DFT results

MgTiO3 (space group C2/m) was studied in DFT-PBE, where its ΔE$_f$ equals -2.91 eV atom⁻¹. Experimentally, MgTiO3 (R-3) has a formation enthalpy of -1576.2 kJ/mol. Within DFT-r2SCAN, a neutral germanium vacancy (VGe) (next to 1 Pb and 3 Si) in PbSiGe$_2$ (space group P3m1) (supercell of 32 atoms) is found to have an average outward displacement of the defect's nearest neighbors of -0.513 Å and a maximum atomic displacement in the host lattice of 2.140 Å. Within DFT-HSE06, a sheet of SnZrS$_2$Se$_2$ (space group Pm) (3L) (remark: doubtful: so small a gap may close between the k-points) is found to have a computed E$_g$ of 0.06 eV. Neutral antisite vanadium on the molybdenum sublattice in trigonal Mo1 S1 Se3 V1 (space group P3m1) (24 atoms per supercell) was studied in PBE+D3(BJ), where its average outward displacement of the defect's nearest neighbors equals -0.045 Å and its maximum atomic displacement in the host lattice equals 0.051 Å. Within AM05, a (110) film of CsI (about 11 Å thick) is found to have an electron affinity of 0.91 eV. Within DFT (LDA), the ordered Cd$_{0.2}$Zn$_{0.8}$S (11-20) surface (space group R3m) (film 3.8 angstroms in thickness) (remark: doubtful: it includes the strain energy of another functional's geometry) is found to have a surface energy of 0.56 J m⁻². Within DFT-PBE, a (010) film of PtTiSi$_2$ (roughly 11 angstroms thick, using the ordered phase's crystallographic axes, outermost silicon atoms replaced by germanium) is found to have a WF of 3.90 eV. paraelectric LiNbO3 (space group R-3c) was studied in HSE06@PBE, where its computed E$_g$ equals 4.45 eV. In experiments on LiNbO3 (R3c), the optical gap is 3.85 eV (optical absorption). Within HSE06@PBE, the SnSi$_5$ (010) surface (space group Imm2) (17.8 Å slab, dangling bonds saturated with H) is found to have a computed lowest direct bandgap of 1.133 eV. Within DFT-PBEsol, the InTe (010) surface (space group C2/m) (film 6.7 angstroms in thickness) is found to have an average distance from each atom to its closest neighbor of 2.761 Å, a z$_{max}$ − z$_{min}$ of the slab's atomic positions of 4.860 Å and a separation of the closest pair of atoms of 2.720 Å. Within DFT-r2SCAN, Co$_2$LaGe$_2$ (space group I4/mmm) is found to have a V/N of 17.0 Å3/atom. A neutral titanium vacancy (VTi) (site 1 of 2) in Ti$_2$SrBaO$_6$ (space group R3m) (40-atom supercell, referenced to the pure elements) was studied in SevenNet-l3i5 (machine-learned potential), where its E$_f$ equals 14.18 eV.